Relaxed structures from a DFT study of Li on Hf's site in HfS2 (P-3m1)

They can include metastable forms and reference structures, such as a clean host or a free molecule. Learned potentials proposed many of the starting structures, and made any amorphous part.

A periodic cell (Hf35LiS72, charge -2, atomic moments summing to 0.7 μB), relaxed in r2SCAN+rVV10:
108
Lattice="10.8913 -6.2881 -5.8801 0 12.5762 -5.8801 10.8913 6.2881 5.8801" pbc="T T T"
Li 10.895 6.292 -11.753
S 10.893 -2.082 -7.33
S 9.081 1.049 -7.315
S 12.707 1.048 -7.315
S 7.262 4.191 -7.32
S 10.894 4.192 -7.323
S 14.525 4.191 -7.319
S 5.45 7.338 -7.312
S 9.078 7.335 -7.323
S 12.709 7.335 -7.323
S 16.336 7.338 -7.313
S 3.645 10.473 -7.323
S 7.264 10.477 -7.315
S 10.893 10.481 -7.317
S 14.525 10.476 -7.312
S 18.142 10.472 -7.322
Hf 9.127 -3.228 -5.883
Hf 7.283 -0.033 -5.882
Hf 10.894 -0.033 -5.869
Hf 5.448 3.144 -5.88
Hf 9.078 3.135 -5.887
Hf 12.709 3.134 -5.887
Hf 3.614 6.32 -5.879
Hf 7.257 6.291 -5.886
Hf 10.894 6.288 -5.897
Hf 14.529 6.292 -5.886
Hf 18.172 6.322 -5.877
Hf 5.423 9.449 -5.866
Hf 9.074 9.437 -5.887
Hf 12.712 9.437 -5.887
Hf 16.366 9.447 -5.865
Hf 1.77 9.516 -5.877
Hf 20.016 9.514 -5.874
Hf 18.246 12.575 -5.879
S 12.716 -1.029 -4.451
S 7.266 2.101 -4.455
S 10.893 2.104 -4.454
S 14.522 2.099 -4.456
S 5.454 5.239 -4.454
S 9.084 5.241 -4.458
S 12.703 5.24 -4.458
S 16.332 5.238 -4.454
S 7.272 8.379 -4.453
S 10.892 8.377 -4.457
S 14.515 8.379 -4.453
S 9.082 11.523 -4.454
S 12.705 11.523 -4.453
S 10.896 -4.107 -4.448
S 9.073 -1.029 -4.449
S 3.65 8.368 -4.445
S 18.137 8.367 -4.441
S 1.897 11.488 -4.438
S 5.471 11.526 -4.446
S 16.315 11.523 -4.444
S 19.885 11.483 -4.431
S 1.902 1.092 -1.449
S 5.473 1.053 -1.436
S 9.083 1.053 -1.427
S 12.706 1.053 -1.426
S 16.316 1.05 -1.434
S 19.892 1.088 -1.442
S 3.65 4.209 -1.439
S 7.272 4.197 -1.427
S 10.896 4.199 -1.424
S 14.516 4.197 -1.427
S 18.138 4.208 -1.436
S 5.456 7.337 -1.426
S 9.085 7.336 -1.422
S 12.704 7.335 -1.423
S 16.334 7.337 -1.426
S 7.265 10.477 -1.425
S 10.895 10.472 -1.426
S 14.522 10.475 -1.426
S 9.071 13.605 -1.43
S 12.715 13.605 -1.431
S 10.892 16.683 -1.431
Hf 3.542 0.001 -0.002
Hf 7.231 0 -0.001
Hf 10.894 0 0
Hf 14.557 -0.001 0.001
Hf 1.772 3.062 -0.006
Hf 5.421 3.13 -0.015
Hf 9.076 3.139 0.006
Hf 12.714 3.139 0.007
Hf 16.365 3.127 -0.014
Hf 3.616 6.254 -0.003
Hf 7.259 6.284 0.006
Hf 10.894 6.288 0.017
Hf 14.53 6.285 0.006
Hf 5.448 9.432 0
Hf 9.079 9.441 0.007
Hf 12.71 9.44 0.006
Hf 10.894 12.609 -0.011
S 3.646 2.104 1.442
S 7.263 2.1 1.431
S 10.895 2.094 1.437
S 14.524 2.099 1.434
S 18.142 2.103 1.443
S 5.452 5.238 1.433
S 9.079 5.24 1.443
S 12.71 5.241 1.443
S 16.337 5.238 1.432
S 7.263 8.385 1.439
S 10.894 8.384 1.442
S 14.526 8.385 1.439
S 9.08 11.528 1.435
S 12.707 11.526 1.435
S 10.895 14.659 1.449

A periodic cell (Hf35LiS72, charge -3), relaxed in r2SCAN+rVV10:
108
Lattice="10.8913 -6.2881 -5.8801 0 12.5762 -5.8801 10.8913 6.2881 5.8801" pbc="T T T"
Li 10.896 6.294 -11.752
S 10.894 -2.08 -7.325
S 9.082 1.049 -7.311
S 12.707 1.051 -7.312
S 7.258 4.191 -7.315
S 10.894 4.188 -7.314
S 14.531 4.193 -7.315
S 5.451 7.338 -7.315
S 9.074 7.338 -7.313
S 12.716 7.338 -7.314
S 16.336 7.337 -7.315
S 3.651 10.469 -7.32
S 7.265 10.475 -7.313
S 10.896 10.483 -7.315
S 14.522 10.476 -7.314
S 18.136 10.468 -7.317
Hf 9.137 -3.248 -5.882
Hf 7.282 -0.034 -5.881
Hf 10.895 -0.038 -5.861
Hf 5.448 3.142 -5.88
Hf 9.072 3.134 -5.885
Hf 12.717 3.135 -5.885
Hf 3.616 6.324 -5.88
Hf 7.248 6.289 -5.884
Hf 10.896 6.289 -5.896
Hf 14.539 6.29 -5.884
Hf 5.422 9.447 -5.859
Hf 9.074 9.442 -5.884
Hf 12.717 9.442 -5.883
Hf 16.362 9.445 -5.859
Hf 1.757 9.534 -5.879
S 7.261 2.1 -4.452
S 10.895 2.108 -4.455
S 14.526 2.1 -4.451
S 5.45 5.234 -4.451
S 9.081 5.244 -4.458
S 12.709 5.244 -4.457
S 16.337 5.234 -4.451
S 10.896 8.381 -4.456
S 9.083 11.528 -4.452
S 12.705 11.527 -4.452
S 10.894 -4.099 -4.426
S 9.069 -1.029 -4.45
S 12.72 -1.03 -4.449
S 3.647 8.367 -4.447
S 7.279 8.376 -4.449
S 14.508 8.375 -4.446
S 18.14 8.369 -4.448
S 1.898 11.482 -4.424
S 5.468 11.525 -4.449
S 16.32 11.524 -4.449
S 19.891 11.483 -4.424
S 1.897 1.094 -1.458
S 19.891 1.094 -1.458
S 10.895 16.674 -1.456
S 5.469 1.05 -1.432
S 9.083 1.048 -1.427
S 12.705 1.049 -1.427
S 16.319 1.05 -1.432
S 3.647 4.21 -1.433
S 7.277 4.199 -1.431
S 10.893 4.198 -1.426
S 14.512 4.199 -1.429
S 18.142 4.21 -1.434
S 5.451 7.34 -1.43
S 9.081 7.331 -1.424
S 12.707 7.332 -1.425
S 16.336 7.34 -1.43
S 7.262 10.475 -1.426
S 10.895 10.467 -1.425
S 14.526 10.476 -1.427
S 9.069 13.605 -1.431
S 12.72 13.605 -1.432
Hf 3.513 0.001 0
Hf 7.223 -0.002 -0.001
Hf 10.894 -0.001 0.001
Hf 14.565 -0.003 -0.001
Hf 18.276 0.003 0.001
Hf 1.759 3.04 -0.002
Hf 5.421 3.127 -0.021
Hf 9.074 3.136 0.003
Hf 12.713 3.136 0.003
Hf 16.37 3.127 -0.021
Hf 3.614 6.255 -0.001
Hf 7.25 6.287 0.004
Hf 10.895 6.289 0.015
Hf 14.538 6.288 0.004
Hf 5.448 9.431 0.001
Hf 9.073 9.438 0.005
Hf 12.716 9.439 0.005
Hf 7.281 12.613 0
Hf 10.895 12.614 -0.02
Hf 9.141 15.823 0.002
S 3.651 2.108 1.442
S 7.266 2.098 1.43
S 10.893 2.091 1.435
S 14.523 2.099 1.428
S 18.138 2.108 1.444
S 5.45 5.239 1.432
S 9.075 5.24 1.433
S 12.714 5.24 1.434
S 16.337 5.239 1.432
S 7.259 8.384 1.435
S 10.895 8.387 1.435
S 14.529 8.384 1.436
S 9.081 11.526 1.428
S 12.709 11.525 1.429
S 10.895 14.653 1.447

A periodic cell (Hf35LiS72, charge -1), relaxed in r2SCAN+rVV10:
108
Lattice="10.8913 -6.2881 -5.8801 0 12.5762 -5.8801 10.8913 6.2881 5.8801" pbc="T T T"
S 10.988 -1.977 -7.368
S 9.077 1.087 -7.304
S 12.745 1.106 -7.309
S 7.268 4.211 -7.301
S 10.893 4.223 -7.306
S 14.536 4.227 -7.299
S 5.45 7.376 -7.32
S 9.087 7.365 -7.331
S 12.71 7.368 -7.319
S 16.34 7.356 -7.306
S 7.245 10.507 -7.321
S 10.896 10.498 -7.331
S 14.527 10.496 -7.304
S 18.141 10.458 -7.337
S 3.605 10.614 -7.236
Hf 10.882 0.056 -5.895
Hf 14.604 0.144 -5.875
Hf 5.456 3.172 -5.857
Hf 9.082 3.18 -5.863
Hf 12.707 3.19 -5.885
Hf 16.381 3.219 -5.877
Hf 3.619 6.331 -5.881
Hf 7.265 6.316 -5.892
Hf 10.899 6.331 -5.886
Hf 14.531 6.33 -5.877
Hf 18.187 6.344 -5.876
Hf 5.416 9.453 -5.875
Hf 9.068 9.465 -5.895
Hf 12.718 9.462 -5.876
Hf 16.365 9.461 -5.859
Hf 20.002 9.488 -5.876
Hf 7.293 0.005 -5.838
Hf 1.759 9.513 -5.838
Hf 3.584 12.552 -5.596
S 11.215 -4.493 -5.002
S 9.137 -1.126 -4.522
S 7.265 8.415 -4.46
S 10.882 8.419 -4.453
S 9.073 11.557 -4.472
S 12.729 -0.922 -4.399
S 7.285 2.108 -4.426
S 10.901 2.137 -4.439
S 14.539 2.155 -4.428
S 5.474 5.266 -4.45
S 9.083 5.283 -4.449
S 12.706 5.275 -4.447
S 16.337 5.264 -4.442
S 3.663 8.373 -4.443
S 14.515 8.412 -4.439
S 18.132 8.367 -4.432
S 19.832 11.448 -4.417
S 5.506 11.537 -4.382
S 16.334 11.55 -4.447
S 12.694 11.551 -4.449
S 1.88 11.427 -4.313
S 19.846 1.054 -1.563
S 18.129 4.247 -1.492
S 3.733 4.275 -1.475
S 10.891 16.608 -1.456
S 5.35 1.058 -1.354
S 9.076 1.076 -1.445
S 12.718 1.082 -1.421
S 16.312 1.068 -1.432
S 7.295 4.22 -1.436
S 10.93 4.219 -1.425
S 14.547 4.212 -1.413
S 12.742 7.343 -1.42
S 16.365 7.347 -1.398
S 5.488 7.379 -1.443
S 9.111 7.352 -1.426
S 7.283 10.49 -1.431
S 10.922 10.487 -1.432
S 14.55 10.478 -1.423
S 9.072 13.598 -1.442
S 12.729 13.629 -1.423
S 1.4 1.176 -0.885
Hf 19.973 3.091 -0.282
Hf 7.251 0.028 -0.034
Hf 10.912 0.02 -0.015
Hf 14.569 0.009 0.009
Hf 18.251 -0.01 -0.036
Hf 16.366 3.126 0
Hf 5.5 3.16 0.02
Hf 9.106 3.17 -0.01
Hf 12.73 3.16 0.02
Hf 1.991 3.453 -0.002
Hf 7.303 6.31 0.01
Hf 10.927 6.314 0.014
Hf 14.554 6.297 0.022
Hf 9.11 9.46 0.004
Hf 12.729 9.454 0.004
Hf 10.901 12.615 -0.014
Li 10.66 18.455 0.004
S 7.299 2.116 1.43
S 10.906 2.11 1.428
S 14.555 2.117 1.449
S 18.285 2.143 1.356
S 16.37 5.238 1.447
S 5.478 5.3 1.433
S 9.104 5.258 1.435
S 7.285 8.413 1.425
S 10.919 8.4 1.447
S 9.093 11.538 1.435
S 12.719 11.539 1.429
S 3.685 2.236 1.487
S 12.728 5.261 1.46
S 14.539 8.396 1.459
S 10.881 14.65 1.465

A periodic cell (Hf35LiS72, charge +1), relaxed in r2SCAN+rVV10:
108
Lattice="10.8913 -6.2881 -5.8801 0 12.5762 -5.8801 10.8913 6.2881 5.8801" pbc="T T T"
S 10.89 10.201 -7.761
S 9.101 1.123 -7.268
S 12.721 1.116 -7.265
S 7.252 4.274 -7.286
S 10.911 4.27 -7.307
S 14.547 4.278 -7.303
S 9.057 7.32 -7.33
S 12.75 7.329 -7.322
S 5.43 7.424 -7.282
S 16.363 7.425 -7.274
S 7.254 10.582 -7.347
S 14.56 10.577 -7.337
S 18.144 10.617 -7.277
S 3.677 10.697 -7.271
S 11.022 -2.161 -6.992
Li 21.286 12.336 -6.081
Hf 9.026 9.416 -5.986
Hf 12.788 9.433 -5.971
Hf 9.083 3.244 -5.862
Hf 12.727 3.237 -5.863
Hf 16.377 3.272 -5.854
Hf 7.25 6.346 -5.856
Hf 10.913 6.344 -5.86
Hf 14.566 6.357 -5.851
Hf 5.425 9.502 -5.895
Hf 16.382 9.543 -5.856
Hf 7.261 0.124 -5.793
Hf 10.887 0.119 -5.811
Hf 14.571 0.151 -5.829
Hf 5.44 3.259 -5.83
Hf 3.616 6.42 -5.794
Hf 18.185 6.418 -5.834
Hf 19.981 9.589 -5.841
Hf 18.216 12.688 -5.768
Hf 9.013 -3.031 -5.662
Hf 3.919 12.688 -5.727
Hf 12.802 -2.91 -5.392
S 1.7 12.034 -4.671
S 9.21 11.558 -4.631
S 12.611 11.564 -4.624
S 7.289 8.483 -4.476
S 10.899 8.52 -4.544
S 14.499 8.476 -4.461
S 3.591 8.576 -4.46
S 7.271 2.247 -4.399
S 10.911 2.221 -4.415
S 14.549 2.224 -4.413
S 9.092 5.334 -4.422
S 12.718 5.325 -4.421
S 16.351 5.321 -4.402
S 5.444 5.357 -4.391
S 18.135 8.467 -4.405
S 19.858 11.542 -4.365
S 5.602 11.592 -4.375
S 16.26 11.622 -4.409
S 9.061 -0.819 -4.339
S 12.769 -0.757 -4.248
S 10.909 -3.557 -3.657
S 9.116 1.204 -1.484
S 12.725 1.212 -1.468
S 10.832 16.714 -1.518
S 5.468 1.213 -1.386
S 16.345 1.189 -1.376
S 7.257 4.324 -1.402
S 10.922 4.349 -1.427
S 14.581 4.333 -1.403
S 5.47 7.434 -1.404
S 9.102 7.475 -1.399
S 12.731 7.478 -1.395
S 16.346 7.46 -1.385
S 7.294 10.579 -1.394
S 10.91 10.608 -1.381
S 14.52 10.617 -1.371
S 9.077 13.691 -1.389
S 12.719 13.716 -1.421
S 18.205 4.3 -1.286
S 19.894 1.308 -1.247
S 3.564 4.219 -1.209
S 1.526 0.865 -0.399
Hf 12.628 15.86 -0.154
Hf 7.394 0.098 -0.052
Hf 14.566 0.097 -0.021
Hf 10.952 0.327 -0.016
Hf 9.079 3.341 -0.022
Hf 12.768 3.329 -0.025
Hf 7.297 6.44 0.041
Hf 10.923 6.441 0.027
Hf 16.332 3.24 0.091
Hf 5.513 3.292 0.138
Hf 14.546 6.436 0.053
Hf 9.1 9.562 0.058
Hf 12.713 9.572 0.054
Hf 10.88 12.709 0.056
S 7.375 2.171 1.442
S 10.926 2.229 1.427
S 10.963 14.844 1.446
S 14.491 2.19 1.455
S 5.503 5.397 1.502
S 9.111 5.353 1.457
S 12.716 5.352 1.463
S 16.325 5.372 1.498
S 7.284 8.503 1.482
S 10.911 8.498 1.495
S 14.524 8.505 1.5
S 9.1 11.648 1.502
S 12.708 11.656 1.501
S 3.834 2.2 1.644
S 18.097 2.203 1.594

A periodic cell (Hf35LiS72, charge -1), relaxed in r2SCAN+rVV10:
108
Lattice="10.8913 -6.2881 -5.8801 0 12.5762 -5.8801 10.8913 6.2881 5.8801" pbc="T T T"
S 18.102 10.344 -7.376
S 10.907 -2.068 -7.347
S 9.062 1.038 -7.318
S 12.692 1.04 -7.32
S 7.254 4.179 -7.341
S 10.872 4.173 -7.324
S 14.505 4.16 -7.31
S 5.416 7.338 -7.329
S 9.059 7.318 -7.336
S 12.685 7.324 -7.313
S 16.307 7.275 -7.31
S 7.229 10.458 -7.331
S 10.882 10.474 -7.309
S 14.484 10.465 -7.313
S 3.503 10.434 -7.24
Hf 10.881 -0.032 -5.868
Hf 9.06 3.116 -5.885
Hf 12.686 3.113 -5.885
Hf 7.232 6.278 -5.903
Hf 10.864 6.263 -5.893
Hf 14.479 6.258 -5.891
Hf 5.421 9.447 -5.883
Hf 9.06 9.422 -5.901
Hf 12.679 9.413 -5.871
Hf 16.287 9.423 -5.905
Hf 10.88 12.563 -5.87
Hf 14.536 12.552 -5.851
Hf 3.552 12.588 -5.843
Li 11.26 -5.948 -5.688
Hf 1.813 9.489 -5.603
S 20.374 11.412 -4.991
S 9.057 -1.05 -4.463
S 7.238 2.094 -4.46
S 5.422 5.233 -4.478
S 9.047 5.229 -4.463
S 12.673 5.216 -4.451
S 7.241 8.366 -4.469
S 10.857 8.36 -4.454
S 14.493 8.352 -4.451
S 9.075 11.501 -4.46
S 16.434 11.524 -4.529
S 10.894 -4.006 -4.411
S 12.715 -1.005 -4.443
S 10.872 2.094 -4.447
S 14.504 2.085 -4.444
S 16.302 5.199 -4.44
S 3.651 8.334 -4.391
S 18.057 8.303 -4.415
S 5.485 11.502 -4.448
S 12.71 11.508 -4.436
S 1.963 11.515 -4.294
S 19.893 1.149 -1.58
S 16.277 1.043 -1.502
S 14.502 10.474 -1.452
S 9.055 13.497 -1.477
S 5.458 1.027 -1.433
S 9.091 1.025 -1.435
S 12.714 1.024 -1.414
S 1.936 1.112 -1.433
S 3.66 4.214 -1.448
S 7.274 4.175 -1.446
S 10.899 4.163 -1.429
S 14.518 4.166 -1.422
S 18.119 4.207 -1.442
S 5.447 7.316 -1.449
S 9.078 7.295 -1.44
S 12.707 7.296 -1.433
S 16.316 7.318 -1.432
S 7.246 10.426 -1.449
S 10.882 10.439 -1.436
S 12.656 13.711 -1.361
S 10.572 17.101 -0.871
Hf 18.205 0.028 -0.294
Hf 20.024 3.057 -0.056
Hf 7.224 -0.01 -0.01
Hf 1.785 3.095 -0.003
Hf 5.429 3.12 -0.024
Hf 9.066 3.114 -0.009
Hf 12.715 3.113 0.011
Hf 16.368 3.125 -0.01
Hf 3.6 6.24 -0.01
Hf 18.168 6.242 -0.003
Hf 7.248 6.256 -0.008
Hf 10.888 6.251 0.004
Hf 14.527 6.264 0.012
Hf 5.403 9.355 -0.004
Hf 9.073 9.377 0.004
Hf 12.707 9.395 -0.015
Hf 16.333 9.41 -0.022
Hf 7.18 12.434 -0.007
Hf 10.911 12.525 0.014
Hf 14.497 12.574 -0.039
Hf 8.909 15.424 -0.007
S 18.176 1.962 1.347
S 7.264 2.076 1.424
S 10.886 2.083 1.449
S 14.539 2.072 1.438
S 5.444 5.224 1.422
S 9.07 5.211 1.429
S 12.702 5.214 1.447
S 16.338 5.199 1.439
S 7.244 8.351 1.422
S 10.894 8.356 1.426
S 14.523 8.37 1.423
S 9.04 11.471 1.419
S 12.714 11.488 1.425
S 3.654 2.122 1.455
S 10.799 14.562 1.481

A periodic cell (Hf35LiS72, charge +1), relaxed in r2SCAN+rVV10 with forces of up to 0.12 eV/Å left:
108
Lattice="10.8913 -6.2881 -5.8801 0 12.5762 -5.8801 10.8913 6.2881 5.8801" pbc="T T T"
S 9.985 6.777 -9.279
S 9.08 7.354 -7.39
S 9.035 1.12 -7.253
S 12.664 1.119 -7.27
S 7.221 4.232 -7.285
S 14.475 4.279 -7.286
S 5.4 7.409 -7.324
S 12.654 7.405 -7.282
S 16.313 7.455 -7.28
S 3.589 10.568 -7.327
S 7.226 10.581 -7.339
S 10.864 10.565 -7.349
S 14.49 10.567 -7.302
S 10.83 -2.081 -7.239
S 10.858 4.261 -7.242
S 18.156 10.605 -7.237
Hf 12.676 3.201 -5.855
Hf 16.32 3.263 -5.875
Hf 7.127 6.292 -5.878
Hf 14.517 6.394 -5.886
Hf 5.381 9.541 -5.891
Hf 12.681 9.519 -5.874
Hf 1.733 9.616 -5.865
Hf 9.046 9.645 -5.893
Hf 10.855 0.039 -5.821
Hf 14.52 0.149 -5.815
Hf 7.182 0.155 -5.813
Hf 9.055 3.209 -5.821
Hf 10.928 6.321 -5.752
Hf 18.113 6.403 -5.815
Hf 16.32 9.558 -5.822
S 7.295 8.433 -4.557
S 12.702 -1.06 -4.495
S 9.004 -1.048 -4.461
S 3.614 8.474 -4.457
S 10.814 8.479 -4.476
S 1.783 11.636 -4.481
S 5.415 11.621 -4.467
S 9.042 11.623 -4.47
S 12.634 11.619 -4.46
S 16.264 11.666 -4.452
S 10.86 2.146 -4.399
S 7.202 2.192 -4.4
S 14.5 2.199 -4.402
S 5.39 5.326 -4.446
S 9.014 5.348 -4.44
S 12.709 5.311 -4.396
S 16.286 5.339 -4.419
S 14.473 8.482 -4.431
S 18.131 8.497 -4.418
S 19.628 11.676 -4.198
S 1.864 1.225 -1.5
S 3.749 4.38 -1.531
S 17.98 4.35 -1.501
S 10.822 16.709 -1.463
S 5.426 1.173 -1.426
S 9.031 1.164 -1.44
S 12.656 1.159 -1.447
S 16.219 1.197 -1.447
S 7.231 4.306 -1.42
S 10.835 4.312 -1.434
S 14.436 4.314 -1.43
S 5.416 7.437 -1.406
S 9.028 7.445 -1.418
S 12.648 7.438 -1.424
S 16.286 7.418 -1.414
S 7.227 10.599 -1.412
S 10.838 10.591 -1.417
S 14.471 10.558 -1.43
S 9.035 13.704 -1.398
S 12.652 13.704 -1.425
S 19.975 1.159 -1.292
Hf 2.034 3.309 -0.295
Hf 19.67 3.309 -0.201
Hf 18.063 0.202 -0.106
Hf 3.486 0.102 -0.013
Hf 7.166 0.101 -0.033
Hf 10.852 0.121 -0.048
Hf 14.452 0.078 0.005
Hf 5.493 3.225 0.039
Hf 9.052 3.248 0.003
Hf 12.619 3.258 0.007
Hf 16.171 3.267 0.043
Hf 7.241 6.396 0.038
Hf 10.83 6.408 0.026
Hf 14.44 6.399 0.027
Hf 9.036 9.54 0.022
Hf 12.65 9.534 0.002
Hf 16.248 9.518 0
Hf 10.883 12.669 0.042
Hf 14.427 12.714 -0.023
Hf 9.126 15.764 -0.032
S 3.545 2.248 1.386
S 10.837 2.172 1.434
S 18.055 2.254 1.401
S 7.241 2.174 1.459
S 14.429 2.191 1.452
S 5.425 5.337 1.465
S 9.043 5.336 1.461
S 12.639 5.34 1.451
S 16.253 5.349 1.463
S 7.221 8.493 1.46
S 10.847 8.489 1.454
S 14.461 8.491 1.451
S 9.043 11.622 1.468
S 12.676 11.616 1.463
S 10.852 14.769 1.48
Li 11.049 6.249 5.471

A periodic cell (Hf17LiS36, charge +1), relaxed in HSE06 with forces of up to 0.11 eV/Å left:
54
Lattice="10.8913 0 0 5.4457 9.4321 0 0 0 11.7602" pbc="T T T"
Hf 3.925 0.133 0.088
Hf 7.417 0.149 0.053
Hf 5.474 3.322 0.144
Hf 10.914 6.402 0.057
Hf 9.017 3.321 0.195
Hf 12.815 3.39 0.477
S 7.127 8.956 1.129
S 8.989 5.548 1.447
S 5.529 5.488 1.453
S 10.964 8.484 1.539
S 14.494 8.453 1.458
S 3.82 2.206 1.64
S 7.281 2.202 1.573
S 12.751 5.517 1.619
S 10.882 2.683 2.212
S 10.875 3.766 4.03
S 1.799 0.839 4.406
S 9.07 0.831 4.401
S 5.436 0.91 4.431
S 3.627 4.069 4.415
S 7.229 4.059 4.399
S 9.051 7.207 4.412
S 12.712 7.198 4.425
S 5.431 7.192 4.453
Hf 1.845 2.937 5.791
Hf 9.01 2.935 5.778
Hf 5.433 3.011 5.83
Hf 9.042 9.312 5.833
Hf 12.717 9.316 5.838
Hf 3.619 6.138 5.887
Hf 7.239 6.129 5.867
Hf 10.88 6.327 5.85
Hf 5.426 9.266 5.913
S 10.877 2.01 7.224
S 9.16 5.03 7.152
S 12.599 5.037 7.17
S 3.603 1.956 7.269
S 7.266 1.959 7.264
S 5.436 5.078 7.304
S 7.268 8.226 7.301
S 10.879 8.242 7.298
S 14.49 8.235 7.311
S 5.393 7.261 10.188
S 5.487 1.272 10.379
S 9.027 1.366 10.444
S 7.321 4.308 10.41
S 9.175 7.537 10.356
S 12.694 7.471 10.36
S 3.545 4.187 10.53
S 11.031 4.151 10.633
S 1.537 0.895 11.275
Li 15.87 9.215 11.464
Hf 7.209 6.486 11.608
Hf 14.564 6.484 11.759

A periodic cell (Hf17LiS36, net moment 1 μB), relaxed in HSE06:
54
Lattice="10.8913 0 0 5.4457 9.4321 0 0 0 11.7602" pbc="T T T"
Hf 3.629 0.004 0.058
Hf 7.301 6.325 0.228
Li 0.36 0.328 0.266
S 14.933 8.302 0.905
S 7.311 2.002 1.324
S 11.069 8.412 1.333
S 3.65 2.138 1.419
S 10.864 2.312 1.433
S 12.633 5.25 1.445
S 5.387 5.164 1.454
S 9.105 5.226 1.456
S 7.461 8.389 1.577
S 1.836 1.064 4.419
S 5.455 1.07 4.423
S 9.095 1.06 4.407
S 3.651 4.206 4.422
S 7.27 4.209 4.422
S 10.911 4.209 4.415
S 5.47 7.352 4.416
S 9.089 7.358 4.421
S 12.727 7.358 4.404
Hf 7.275 0.019 5.848
Hf 9.094 3.161 5.844
Hf 3.649 6.308 5.847
Hf 10.909 6.305 5.847
Hf 0.018 0.019 5.851
Hf 3.645 0.015 5.861
Hf 1.828 3.158 5.851
Hf 5.463 3.161 5.863
Hf 7.283 6.306 5.861
S 3.638 2.113 7.295
S 7.282 2.114 7.285
S 10.907 2.114 7.283
S 5.459 5.265 7.297
S 9.099 5.255 7.285
S 12.724 5.26 7.277
S 7.273 8.401 7.302
S 10.912 8.398 7.286
S 14.538 8.402 7.285
S 5.419 1.059 10.235
S 9.041 1.173 10.152
S 3.658 4.132 10.24
S 10.914 4.221 10.248
S 12.683 7.24 10.225
S 1.912 1.051 10.335
S 7.218 4.353 10.356
S 8.961 7.337 10.359
S 5.138 7.752 10.915
Hf 7.309 0.036 11.45
Hf 9.096 3.101 11.617
Hf 1.763 3.053 11.711
Hf 5.505 3.118 11.73
Hf 3.494 6.027 11.735
Hf 10.861 6.313 11.705

A periodic cell (Hf17LiS36, charge -1), relaxed in HSE06:
54
Lattice="10.8913 0 0 5.4457 9.4321 0 0 0 11.7602" pbc="T T T"
Hf 5.507 3.132 0
Hf 10.846 6.335 0.013
Hf 3.709 6.418 0.01
Hf 7.246 6.357 0.074
Hf 9.055 9.419 0.286
S 11.224 1.761 0.857
S 7.403 2.126 1.367
S 9.131 5.096 1.354
S 3.692 2.225 1.491
S 5.455 5.227 1.455
S 12.691 5.315 1.481
S 14.396 8.347 1.456
S 10.935 8.396 1.497
S 7.318 8.277 1.56
S 1.813 1.052 4.447
S 5.45 1.054 4.449
S 9.086 1.055 4.437
S 10.894 4.185 4.446
S 3.632 4.193 4.452
S 7.266 4.194 4.456
S 5.451 7.34 4.451
S 9.079 7.336 4.459
S 12.711 7.338 4.451
Hf 3.633 0.004 5.876
Hf 7.272 0.003 5.873
Hf 10.889 0.002 5.878
Hf 1.82 3.146 5.881
Hf 5.448 3.149 5.883
Hf 9.077 3.139 5.884
Hf 3.637 6.293 5.878
Hf 7.258 6.291 5.885
Hf 10.9 6.288 5.877
S 3.63 2.096 7.319
S 7.261 2.095 7.306
S 10.899 2.095 7.315
S 5.446 5.24 7.309
S 9.081 5.239 7.308
S 12.713 5.239 7.308
S 7.261 8.395 7.314
S 10.899 8.389 7.301
S 14.525 8.385 7.307
S 8.953 1.037 10.19
S 3.733 4.204 10.274
S 7.26 4.226 10.265
S 10.973 4.306 10.27
S 5.482 7.174 10.299
S 12.7 7.322 10.321
S 5.31 1.025 10.404
S 9.054 7.469 10.403
S 1.402 1.157 10.868
Hf 9.064 3.106 11.478
Hf 7.331 0.017 11.686
Hf 12.868 3.439 11.735
Li 5.226 9.023 11.749

A periodic cell (Hf17LiS36, charge -2, net moment 1 μB), relaxed in HSE06:
54
Lattice="10.8913 0 0 5.4457 9.4321 0 0 0 11.7602" pbc="T T T"
Li 0.005 0.005 0.008
Hf 1.793 3.085 0.001
Hf 9.132 3.063 0.015
Hf 10.878 6.279 0.039
Hf 12.779 9.421 0.011
S 3.658 2.108 1.437
S 7.257 2.093 1.448
S 10.913 2.163 1.446
S 5.444 5.233 1.44
S 9.068 5.241 1.414
S 12.703 5.23 1.43
S 7.331 8.36 1.437
S 10.878 8.383 1.426
S 14.437 8.33 1.462
S 1.813 1.048 4.448
S 9.081 1.047 4.447
S 5.446 7.341 4.446
S 12.709 7.337 4.45
S 5.448 1.046 4.456
S 3.629 4.195 4.453
S 7.266 4.193 4.455
S 10.894 4.192 4.452
S 9.076 7.336 4.453
Hf 0 0 5.88
Hf 3.625 0.002 5.88
Hf 7.271 -0.001 5.879
Hf 1.814 3.139 5.881
Hf 5.445 3.146 5.884
Hf 9.081 3.138 5.88
Hf 3.636 6.293 5.878
Hf 7.257 6.293 5.879
Hf 10.895 6.288 5.876
S 3.632 2.097 7.31
S 7.262 2.096 7.308
S 10.894 2.092 7.313
S 5.445 5.241 7.309
S 9.074 5.239 7.304
S 12.712 5.239 7.306
S 7.258 8.386 7.312
S 10.893 8.387 7.304
S 14.526 8.384 7.313
S 5.468 1.049 10.334
S 1.908 1.103 10.299
S 9.014 1.072 10.323
S 3.642 4.202 10.33
S 7.278 4.191 10.346
S 10.902 4.2 10.32
S 5.432 7.267 10.315
S 9.089 7.339 10.311
S 12.687 7.324 10.323
Hf 3.568 0.011 11.749
Hf 5.469 3.153 11.721
Hf 7.215 6.37 11.744
Hf 14.553 6.348 11.759
